Formula  Symmetry  Case  experimental value  Functional  Result
Li2CuVS4  P222, No. 16  -  -  DFT (r2SCAN)  rigidity modulus 9 GPa; modulus of elasticity 24 GPa
CuHgZnGaTe4  I-4, No. 82  temperature: 300  -  DFT (r2SCAN)  lattice thermal conductivity along the most conductive direction at 300 K (BTE, r2SCAN) 2.62 W m-1 K-1; isotropic average of the lattice thermal conductivity tensor at 300 K without isotopic disorder (phonon Boltzmann equation, r2SCAN meta-GGA) 2.50 W m-1 K-1; Γ_4ph/Γ_total of heat-carrying phonons at 300 K (r2SCAN, BTE) 21.7 %; Λ50 at 300 K (phonon BTE, r2SCAN) 77.4 nm; a-axis lattice thermal conductivity at 300 K (r2SCAN, phonon BTE) 2.62 W m-1 K-1; b-axis κl at T = 300 K obtained by solving the BTE with the r²SCAN functional 2.62 W m-1 K-1
CaLu2O4  Pnma, No. 62  -  -  G0W0 from r²SCAN  computed direct–fundamental quasiparticle gap difference (G₀W₀, electron–hole interaction neglected) 0.00 eV
Li63Al8N8  P3m1, No. 156  wavelength: 800, thickness: 10  -  DFT (r2SCAN)  b* 4; CIELAB chroma 4; solar absorption efficiency of a flat surface 6 %; visible light transmittance of a film 10 nm thick 82 %; width of the photon-energy range with indefinite permittivity 0.00 eV; reflectivity difference ΔR between polarisations at λ = 800 nm 2 points
BeB2O4  I-4, No. 82  temperature: 300  -  Boltzmann equation in r²SCAN  r²SCAN-calculated mean κph at 300 K 147.5 W m-1 K-1; κ_lat along the lowest-conductivity axis (T = 300 K, BTE, r²SCAN) 133.72 W m-1 K-1; highest-to-lowest directional ratio of lattice thermal conductivity κl at 300 K obtained by solving the BTE with r2SCAN force constants 1.31; r2SCAN Boltzmann-equation mean phonon linewidth relative to frequency at 300 K 0.21 %; relative coherence contribution to the lattice thermal conductivity at 300 K (BTE, r2SCAN) 0.07 %
Hf3Si2N3  I4/mmm, No. 139  -  -  DFT-PBEsol  rigidity modulus 151 GPa; modulus of elasticity 366 GPa
W2Re2CN  P-6m2, No. 187  -  -  DFT-PBEsol  magnetic moment 0.00 μ_B/atom
Cs3KRe2N6  Cmc21, No. 36  -  -  DFT (r2SCAN)  cell volume per atom 23.1 Å^3/atom
PaOsGe  Pnma, No. 62  -  -  DFT (r2SCAN)  incompressibility 165 GPa
ordered Ga0.25Al0.75Sb  I-42m, No. 121  temperature: 300  -  r²SCAN+rVV10  lattice thermal conductivity along the most conductive direction at 300 K (BTE, r2SCAN) 41.20 W m-1 K-1; isotropic average of the lattice thermal conductivity tensor at 300 K without isotopic disorder (phonon Boltzmann equation, r2SCAN meta-GGA) 41.46 W m-1 K-1; Γ_4ph/Γ_total of heat-carrying phonons at 300 K (r2SCAN, BTE) 16.3 %; Λ50 at 300 K (phonon BTE, r2SCAN) 947.2 nm; a-axis lattice thermal conductivity at 300 K (r2SCAN, phonon BTE) 41.20 W m-1 K-1; b-axis κl at T = 300 K obtained by solving the BTE with the r²SCAN functional 41.20 W m-1 K-1
trirutile Cr2MoO6  -  double counting: following, bands: r2scan, kelvin: 600, wavelength: 633  -  r²SCAN+DMFT at 600 K with no U on the anions, paramagnetic, at long wavelengths  long-wavelength index of refraction from dynamical mean-field theory 2.92
rock-salt zinc(II) selenide  -  -  ZnSe (cubic, F-43m): bulk modulus 59.5 GPa (single crystal, 298 K, from single-crystal elastic constants at constant E)  DFT (r2SCAN)  incompressibility 81 GPa
TlNi3ScHf3Te8  P3m1  -  -  DFT (r2SCAN)  crystal density 6.55 g/cm³; E_hull (compound itself excluded from the hull) 54 meV atom⁻¹; E_coh 4.42 eV per atom
As2S3 (diarsenic trisulfide)  Pmn21, No. 31  -  As2S3 (orpiment, P21/c): formation enthalpy -91.6 kJ/mol (298.15 K)  r²SCAN+rVV10  ΔHf -0.15 eV per atom
Ti2Te3  P63/mmc, No. 194  -  -  rev-vdW-DF2  largest atomic magnetic moment 0.52 μ_B; saturation magnetisation μ_0M_s 0.00 T; magnitude of the spin polarisation of the Fermi-level density of states 0.00 %; energetic preference for ferromagnetism over the lowest-lying alternative ordering -7 meV per magnetic atom
ScMgCu2  Fm-3m, No. 225  -  -  DFT (r2SCAN)  cell volume per atom 16.0 Å^3/atom
MgCd2ZnSb4  Pc  temperature: 600, bands: hse06, carriers: holes, doping: 19  -  phonons at Γ and the response to a field (r²SCAN)  static permittivity entered in the AMSET transport calculation 26.4; effective PO phonon energy ħω_PO 13 meV
S  P3221  -  S (Fddd): volume 25.52 Å³/atom (diffraction)  optB86b-vdW  cell volume per atom 23.6 Å^3/atom
Ag2WSe4  I-42m, No. 121  -  -  r²SCAN+rVV10  cell volume per atom 26.7 Å^3/atom
ordered In0.5Ga0.5Te  R3m, No. 160  temperature: 600, bands: hse06, carriers: electrons, doping: 19  -  AMSET without the carriers' screening of phonons (r²SCAN's bands fitted to HSE06's, with spin-orbit coupling)  n-type carrier mobility at 600 K computed with AMSET 128 cm2/V·s; AMSET electron mobility along the second-best axis at 600 K 129 cm2/V·s; relative contribution of polar optical phonons to electron scattering in the pure crystal at 600 K 89 %; electron POP scattering rate at 600 K (undoped crystal) 47.3 per ps; AMSET carrier mobility at an n-type doping level of 10¹⁹ cm⁻³ and T = 600 K 96 cm2/V·s; electrical conductivity at an electron concentration of 10¹⁹ cm⁻³ and 600 K (AMSET) 154 S/cm
KTlY2Hg2Te6  Pmmn  -  -  DFT (r2SCAN)  ΔHf -1.02 eV per atom
Al2S3  I41/amd  temperature: 300  -  hybrid DFT (HSE06)  κL along the highest-κL direction (BTE, HSE06, 300 K) 6.23 W m-1 K-1; average isotopically pure lattice thermal conductivity at 300 K (BTE, HSE06) 6.20 W m-1 K-1; four-phonon scattering rate normalized to the total rate for heat-carrying phonons at 300 K (BTE at the HSE06 level) 3.7 %; Λ at κ_cum/κL = 0.5 (HSE06 phonon BTE, 300 K) 70.6 nm; lattice thermal conductivity along the a axis at 300 K from the Boltzmann transport equation with HSE06 6.23 W m-1 K-1; b-axis lattice thermal conductivity at 300 K (HSE06, phonon BTE) 6.23 W m-1 K-1
Ag2NOF7  P1, No. 1  -  -  r²SCAN+rVV10  incompressibility 30 GPa
Rb2FeTiO4  I-4  -  -  r²SCAN+U  cell volume per atom 17.1 Å^3/atom